Simulation summary

Task: estimate the hybrid DFT (HSE06) result for PbCd2STe2 (Imm2) (ε_biax = +1% in the (001) plane).
Answer: computed smallest direct gap 1.887 eV, energy relative to the unstrained cell 0.533 meV/atom and mean in-plane stress, positive in tension 0.305 GPa

Q: What does hybrid DFT (HSE06) give for RuGa2 (Fddd) (ε_biax = -0.5% in the (001) plane)?
A: The computed smallest direct gap is 1.504 eV, the energy relative to the unstrained cell is 0.673 meV/atom and the mean in-plane stress, positive in tension is -1.643 GPa.

Q: What does hybrid DFT (HSE06) give for Sr2ZrSnO6 (C2/m)?
A: The computed smallest direct gap is 5.829 eV.

Task: estimate the DFT (r2SCAN) result for BaSrZr2As4O16 (C2/m) (shear strain of +3.6% between the [010] and [001] directions).
Answer: computed smallest direct gap 4.253 eV

Task: estimate the DD-r2SCANH result for C4H5N3O2 (P1) (uniaxially strained by -2% along [010]).
Answer: computed smallest direct gap 4.971 eV

Q: What does HSE06+D3(BJ) give for downeyite (selenium dioxide) (3 GPa)?
A: The computed smallest direct gap is 5.196 eV and the median energy of the optical transitions is 8.579 eV.

Task: estimate the rVV10 result for C10H10Cl4N2Pt (C2/m).
Answer: computed smallest direct gap 0.754 eV

Task: estimate the hybrid DFT (HSE06) result for CsSe3 (P-1) (uniaxially strained by +2.4% along [001]).
Answer: computed smallest direct gap 1.833 eV

Q: What does DFT-PBEsol give for C10H14O4Pd (P-1)?
A: The computed smallest direct gap is 2.146 eV.

Q: What does hybrid DFT (HSE06) give for In5Al3P4Sb4 (R3m) (ε_biax = +0.8% in the (0001) plane)?
A: The computed smallest direct gap is 0.220 eV, the energy relative to the unstrained cell is 1.349 meV/atom and the mean in-plane stress, positive in tension is 0.965 GPa.

Q: What does r2SCAN+rVV10 give for C11H12FIN4O3 (P1) (0.5 GPa)?
A: The computed smallest direct gap is 3.241 eV.

Q: What does rSCAN give for ZrPtS4 (P2/m) (+1% uniaxial strain along [001], other dimensions held)?
A: The computed smallest direct gap is 1.128 eV.

Task: estimate the HSE06+D3(BJ) result for CH3F (P2_1/c) (2 GPa) (remark: doubtful: the cells may differ in a second way, such as a distortion that only some of them made, so their differences needn't come from the stated change).
Answer: computed smallest direct gap 9.139 eV and hole mass (harmonic mean over directions) 2.091 m_e

Experiment gives unstrained Ta2O5 (Amm2) a band gap of 4.0 eV (powder, diffuse reflectance).
Task: estimate the evGW0@r2SCAN result for B-Ta2O5 (C2/c) (+1.5% biaxial strain in the (001) plane).
Answer: computed smallest direct gap 5.010 eV

Measurements on unstrained Sr2Nb2O7 ((110) layered perovskite, Cmc21) find a band gap of 4.1 eV.
Task: estimate the hybrid DFT (HSE06) result for layered perovskite strontium pyroniobate (Cmc2_1) (ε_biax = -3% in the (001) plane).
Answer: computed smallest direct gap 4.807 eV

Q: What does revM06 give for Na6Bi2SC4O16 (Fd-3)?
A: The computed smallest direct gap is 0.748 eV.